SnSbTe in P-3m1, trigonal | DFT (r2SCAN) | highest vibration at Γ, without the longitudinal shift 167 cm⁻¹
GdNiGeH2 in P63/mmc, hexagonal | DFT (r2SCAN) | highest vibration at Γ, without the longitudinal shift 1469 cm⁻¹ | lowest optical vibration 96 cm⁻¹ | frequency of H in step with its own copies 1046 cm⁻¹
CsHg2ScCl6 in C2/m | r2SCAN+rVV10 | highest vibration at Γ, without the longitudinal shift 303 cm⁻¹ | strongest Raman line between 120 and 400 cm⁻¹ 155 cm⁻¹ | scattering efficiency of the strongest Raman line between 120 and 400 cm⁻¹ 447.0 10⁻⁹ per cm and steradian | scattering efficiency of all the Raman lines between 120 and 400 cm⁻¹, longitudinal ones aside 1371.9 10⁻⁹ per cm and steradian | share of the strongest Raman line between 120 and 400 cm⁻¹ in the area of all above 50 cm⁻¹, longitudinal ones aside 31 %
Cs2(CN)(N3) in Pnma | DFT (r2SCAN) | highest vibration at Γ, without the longitudinal shift 2131 cm⁻¹ | strongest Raman line between 120 and 400 cm⁻¹ 147 cm⁻¹ | scattering efficiency of the strongest Raman line between 120 and 400 cm⁻¹ 220.9 10⁻⁹ per cm and steradian | scattering efficiency of all the Raman lines between 120 and 400 cm⁻¹, longitudinal ones aside 471.3 10⁻⁹ per cm and steradian | share of the strongest Raman line between 120 and 400 cm⁻¹ in the spectrum's area 28 %
C14 MoBe2 in P63/mmc, hexagonal | DFT (r2SCAN) | highest vibration at Γ, without the longitudinal shift 693 cm⁻¹ | lowest optical vibration 166 cm⁻¹ | root-mean-square frequency of the vibrations 444 cm⁻¹
Rb3KPd2O4 in C2 | DFT (r2SCAN) | highest vibration at Γ, without the longitudinal shift 512 cm⁻¹ | frequency of the strongest infrared line 442 cm⁻¹ | share of the strongest infrared line in the strength of all 64 % | strength of the strongest infrared line 2518 km/mol per formula unit | strength per volume of all the infrared lines 22.63 km/mol per Å³
SnCl2·H2O in P212121 | r2SCAN+rVV10 | highest vibration at Γ, without the longitudinal shift 3676 cm⁻¹ | scattering efficiency of the strongest Raman line between 120 and 400 cm⁻¹ 219.8 10⁻⁹ per cm and steradian | scattering efficiency of all the Raman lines between 120 and 400 cm⁻¹, longitudinal ones aside 1091.2 10⁻⁹ per cm and steradian | share of the strongest Raman line between 120 and 400 cm⁻¹ in the spectrum's area 9 %
thorium carbide (ThC4) in P-3m1, trigonal | DFT (r2SCAN) | highest vibration at Γ, without the longitudinal shift 1457 cm⁻¹ | lowest optical vibration 54 cm⁻¹ | root-mean-square frequency of the vibrations 793 cm⁻¹
AlSbCl6 in P63, hexagonal | r2SCAN+rVV10 | highest vibration at Γ, without the longitudinal shift 492 cm⁻¹ | scattering efficiency of the strongest Raman line between 120 and 400 cm⁻¹ 153.2 10⁻⁹ per cm and steradian | scattering efficiency of all the Raman lines between 120 and 400 cm⁻¹, longitudinal ones aside 523.9 10⁻⁹ per cm and steradian | share of the strongest Raman line between 120 and 400 cm⁻¹ in the spectrum's area 26 %
palmierite-type strontium phosphate | DFT (r2SCAN) | highest vibration at Γ, without the longitudinal shift 1070 cm⁻¹ | strongest Raman line between 700 and 1400 cm⁻¹ 951 cm⁻¹ | scattering efficiency of the strongest Raman line between 700 and 1400 cm⁻¹ 58.5 10⁻⁹ per cm and steradian | scattering efficiency of all the Raman lines between 700 and 1400 cm⁻¹, longitudinal ones aside 75.8 10⁻⁹ per cm and steradian | share of the strongest Raman line between 700 and 1400 cm⁻¹ in the spectrum's area 46 %; vs experimental value: highest zone-centre phonon 1071 cm⁻¹ (powder, Raman)
LaOBr in P4/nmm | DFT (r2SCAN) | highest vibration at Γ, without the longitudinal shift 454 cm⁻¹ | strongest Raman line between 120 and 400 cm⁻¹ 313 cm⁻¹ | scattering efficiency of the strongest Raman line between 120 and 400 cm⁻¹ 144.0 10⁻⁹ per cm and steradian | scattering efficiency of all the Raman lines between 120 and 400 cm⁻¹, longitudinal ones aside 167.9 10⁻⁹ per cm and steradian | share of the strongest Raman line between 120 and 400 cm⁻¹ in the spectrum's area 30 %
LaAu2Ge2 in I4/mmm | DFT (r2SCAN) | highest vibration at Γ, without the longitudinal shift 249 cm⁻¹ | lowest optical vibration 13 cm⁻¹ | frequency of La in step with its own copies 85 cm⁻¹